Simulation summary

[DFT-PBEsol] Ti3TaSi8 (Cm, monoclinic), +2.4% uniaxial strain along [010]: mean atomic volume = 14.2 Å³/atom
[PET-OMat-S+D3(BJ) (machine-learned potential)] α-quartz SiO2 (P3121), -2% biaxial strain in the (0001) plane: mean atomic volume = 12.2 Å³/atom; vs measured: unstrained SiO2 (P3221): volume 12.55 Å³/atom (diffraction)